Q: What does PBE+SOC give for a 2D slab of Hf3S5Te?
A: The electron affinity is 4.9 eV.

Q: What does PET-OMat-S (machine-learned potential) give for Mn3Cu3ZnAl5 (space group P4mm)?
A: The elastic constant C44 is 99.98 GPa.

Q: What does DFT (PBE) give for ordered Sc0.5Al0.5N (space group R-3m) ((11-20) in-plane biaxial strain of +1%) (remark: without LO-TO splitting)?
A: The highest zone-center phonon frequency is 655 cm⁻¹.

Q: What does DFT (PBEsol) give for MoNb2N3 (space group P-3m1)?
A: The density of states within about 0.4 eV of the Fermi level is 0.591 states/eV per atom.

Task: estimate the SevenNet-0 (machine-learned potential) result for a 2D slab of CuCl2 (uniaxial strain εyy = +1.5%, y in-plane and ⊥ shortest lattice vector).
Answer: energy relative to the unstrained cell 0.175 meV/atom and uniaxial stress, positive in tension 0.095 N/m

Q: What does DFT (PBEsol) give for AgAu2N (space group P4/mmm) ((001) in-plane biaxial strain of -1%)?
A: The lattice constant c is 4.359 Å, the density is 11.44 g/cm³, the mean distance to the nearest neighbour is 2.099 Å, the longest distance from N to its first shell of neighbours is 2.180 Å and the strain normal to the (001) plane is 0.643 %.

Q: What does DFT (r2SCAN) give for LiCr2IO6 (space group P-31m)?
A: The net magnetic moment is 0.0 μB per atom.

Q: What does mBJ give for Pb2TiSnO6 (space group P4/mmm)?
A: The calculated smallest direct gap is 2.529 eV.

In experiments on LaRu3Si2 (P6/mmm) at ambient pressure, a = 5.676, c = 3.558 Å (powder XRD at room temperature).
Q: What does DFT (PBE) give for LaRu3Si2 (space group P6/mmm) (at 4 GPa)?
A: The lattice constant a is 5.652 Å, the lattice constant c is 3.574 Å, the density is 8.367 g/cm³, the mean distance to the nearest neighbour is 2.561 Å, the shortest distance from Ru to its first shell of neighbours is 2.420 Å and the longest distance from Ru to its first shell of neighbours is 2.420 Å.

Task: estimate the DFT-LDA result for PbGe2SnTe5 (space group P3m1) ((0001) in-plane biaxial strain of +2%) (remark: doubtful).
Answer: density of states within about 0.2 eV of the Fermi level 0.494 states/eV per atom

In experiments on MoO3 (orthorhombic alpha-MoO3, Pnma), the band gap is 3.2 eV.
Q: What does GW (G₀W₀@PBE) give for MoO3-II?
A: The calculated band gap is 3.1 eV.

Experiment gives K2PtBr6 (Fm-3m) a volume of 30.80 Å³/atom (diffraction).
Task: estimate the AM05 result for vacancy-ordered double perovskite K2PtBr6 (space group Fm-3m).
Answer: volume 31 Å³ per atom

In experiments on MgB2 (P6/mmm), the plasma energy is 6.3 eV (in the basal plane, 295 K, ellipsometry and reflectivity) and the plasma energy is 6.3 eV (roughly, along c, from the spectral weight below 1.7 eV, at room temperature, by ellipsometry and reflectivity, on a single crystal).
Task: estimate the DFT (r2SCAN) result for AlB2-type MgB2 (space group P6/mmm).
Answer: density of states within about 0.2 eV of the Fermi level 0.218 states/eV per atom, mean Fermi velocity 8.768 10⁵ m/s, Drude plasma energy (mean over directions) 7.157 eV, Drude plasma energy (in the basal plane) 7.275 eV, Drude plasma energy (along c) 6.914 eV and resistivity times mean free path, ρλ (mean over directions) 9.190 10⁻¹⁶ Ω m²

Q: What does DFT (PBEsol) give for TiTaO4 (space group Cmmm)?
A: The density is 7.298 g/cm³, the mean distance to the nearest neighbour is 1.997 Å, the lattice constant a is 6.619 Å, the lattice constant b is 6.748 Å, the lattice constant c is 2.984 Å and the mean distance from the Ti site to its 6 nearest neighbours is 1.995 Å.

Q: What does MACE-MPA-0 (machine-learned potential) give for TiNbMo2 (space group Fm-3m)?
A: The lowest optical phonon at the zone centre (negative if imaginary) is 160.1 cm⁻¹.

Task: estimate the PET-OMat-S (machine-learned potential) result for CdGa2Se4 (space group Aem2).
Answer: energy relative to the I-4 order 17.02 meV/atom

Task: estimate the DFT (PBE) result for ordered Ge0.5Si0.5O2 (space group F-43m) (at 5 GPa).
Answer: mean electron effective mass 0.51 electron masses

Task: estimate the DFT (PBE) result for Mg3SeTe2 (space group P3m1).
Answer: lowest optical phonon at the zone centre (negative if imaginary) 35.44 cm⁻¹, mean electronic relative permittivity 5.288 and long-wavelength refractive index (mean over directions) 2.300

Q: What does rSCAN give for Fe3SO6 (space group R3) (remark: doubtful: it includes the strain energy of another functional's geometry)?
A: The formation energy is -1.2 eV per atom.

Task: estimate the DFT (PBE) result for Ba2TiNbO6 (space group P4/mmm).
Answer: volume 14 Å³ per atom

Q: What does DFT (r2SCAN) give for ordered Ta0.5Nb0.5As (space group Imm2) ((001) in-plane biaxial strain of -0.5%)?
A: The longest distance from Nb to its first shell of neighbours is 2.617 Å and the strain normal to the (001) plane is 0.504 %.

Q: What does DFT (PBE) give for Li2NiW2O8 (space group P-1) ((010) in-plane biaxial strain of +1%)?
A: The net magnetic moment is 0.2 μB per atom.

Q: What does DFT (PBE) give for In2Ga3AlAs6 (space group P1) ((001)-plane biaxial strain: +2.4%, cell clamped out of plane) (remark: doubtful: the gap is so narrow that the bands may be crossed or inverted)?
A: The calculated band gap is 0.1 eV.

Task: estimate the MS2 result for ordered Mn3Sn0.5Ge0.5 (space group P4/mmm) (remark: not the ground state; doubtful: it includes the strain energy of another functional's geometry).
Answer: formation energy -0.1 eV per atom